[r²SCAN+D3(BJ)] silicon carbide (C2), Si-site Ga (site 2 of 3), 1 in 15: D(E) averaged from about 0.4 eV below to about 0.4 eV above E_F = 0.141 states/eV per atom
[r2SCAN meta-GGA] Sr2PtPd3Ga4 (P-4m2), Pb substituting for Ga (site 1 of 3), 1 in 16: D(E) averaged from about 0.4 eV below to about 0.4 eV above E_F = 0.473 states/eV per atom
[HSE06 hybrid DFT] PtZrGe (P6_3mc), Ge-site Sn, 1 in 12: D(E) averaged from about 0.4 eV below to about 0.4 eV above E_F = 0.205 states/eV per atom
[r²SCAN+SOC] face-centered cubic gold, substitutional Hf, 1 in 27: D(E) averaged from about 0.4 eV below to about 0.4 eV above E_F = 0.354 states/eV per atom
[BLYP] Mo6Ta5Zr (Immm): D(E) averaged from about 0.4 eV below to about 0.4 eV above E_F = 0.873 states/eV per atom
[HSEsol] YPt2Ge (P63/mmc), Ni substituting for Pt, 1 in 16: D(E) averaged from about 0.4 eV below to about 0.4 eV above E_F = 0.284 states/eV per atom
[HSE06 hybrid DFT] AlWBa2O6 (I4/mmm), neutral Ba vacancy defect, 30-atom cell: D(E) averaged from about 0.4 eV below to about 0.4 eV above E_F = 0.286 states/eV per atom
[mBEEF] Cr4InCuS8 (F-43m): D(E) averaged from about 0.4 eV below to about 0.4 eV above E_F = 0.114 states/eV per atom, electron spin polarization in an energy window around E_F = 60.94 %, maximum local spin moment = 3.054 Bohr magnetons [experimental value: ordered moment 2.54 μB (A-site ordered spinel (breathing pyrochlore), for Cr, 2 K, powder neutron diffraction)]
[HSE06 hybrid DFT] Co4FeZr (F-43m) (remark: doubtful: the average over energy may be far from the value at the Fermi level itself, and can even change the other way): D(E) averaged from about 0.4 eV below to about 0.4 eV above E_F = 0.403 states/eV per atom, electron spin polarization in an energy window around E_F = -10.34 %
[MS-B86bl] In3Pd4Mg (I4/mmm), neutral Mg vacancy defect, 32-atom cell: D(E) averaged from about 0.4 eV below to about 0.4 eV above E_F = 0.377 states/eV per atom
[rVV10] vanadium diselenide (Cmce): D(E) averaged from about 0.4 eV below to about 0.4 eV above E_F = 0.438 states/eV per atom, electron spin polarization in an energy window around E_F = -34.41 %, maximum local spin moment = 0.921 Bohr magnetons
[SOGGA] Li5Lu (C2/m): D(E) averaged from about 0.4 eV below to about 0.4 eV above E_F = 0.648 states/eV per atom
[r²SCAN+SOC] Hf5Sc3N8 (R-3m), neutral Hf vacancy defect (site 2 of 3), 32-atom cell: D(E) averaged from about 0.4 eV below to about 0.4 eV above E_F = 0.197 states/eV per atom
[DFT (PBEsol)] W5Mo2C7 (P-6m2), Zr substituting for W (site 1 of 3), 6.67% Zr: D(E) averaged from about 0.4 eV below to about 0.4 eV above E_F = 0.240 states/eV per atom
[HSE06 hybrid DFT] Hf6C5 (R-3m): D(E) averaged from about 0.4 eV below to about 0.4 eV above E_F = 0.366 states/eV per atom
[r²SCAN+SOC] SnIr (P-3m1), Ir-site Li, 1 in 18: D(E) averaged from about 0.4 eV below to about 0.4 eV above E_F = 0.435 states/eV per atom
[DFT (PBEsol)] GaMn4Ta (F-43m), neutral Ga vacancy defect, 24-atom cell: D(E) averaged from about 0.4 eV below to about 0.4 eV above E_F = 1.231 states/eV per atom, electron spin polarization in an energy window around E_F = 22.29 %, net magnetic moment of the simulation cell (spin only) = 6.827 Bohr magnetons, maximum local spin moment = 0.744 Bohr magnetons
[r2SCAN meta-GGA] InCu2Pd (P4/mmm): D(E) averaged from about 0.4 eV below to about 0.4 eV above E_F = 0.348 states/eV per atom
[OFR2] AuHf4GeN2 (P-6m2): D(E) averaged from about 0.4 eV below to about 0.4 eV above E_F = 0.393 states/eV per atom
[HSE06 hybrid DFT] Fr2MoCl6 (Fm-3m), neutral Cl vacancy, 36-atom cell: D(E) averaged from about 0.4 eV below to about 0.4 eV above E_F = 0.117 states/eV per atom, electron spin polarization in an energy window around E_F = 99.98 %, net magnetic moment of the simulation cell (spin only) = 9 Bohr magnetons, maximum local spin moment = 2.122 Bohr magnetons
[r2SCAN meta-GGA] VNb4C2N3 (P3m1), neutral N vacancy defect (site 3 of 3), 40-atom cell: D(E) averaged from about 0.4 eV below to about 0.4 eV above E_F = 0.451 states/eV per atom
[HSE06 hybrid DFT] barium disilicide (R-3m), Ba-site La, 1 in 8 (remark: doubtful): D(E) averaged from about 0.4 eV below to about 0.4 eV above E_F = 0.174 states/eV per atom
[HISS] AlZn8Pt6 (R-3), neutral H at an interstitial site, 30-atom cell: D(E) averaged from about 0.4 eV below to about 0.4 eV above E_F = 0.299 states/eV per atom
[HSE06 hybrid DFT] Sn2AgGeAs4 (I-42m): D(E) averaged from about 0.4 eV below to about 0.4 eV above E_F = 0.293 states/eV per atom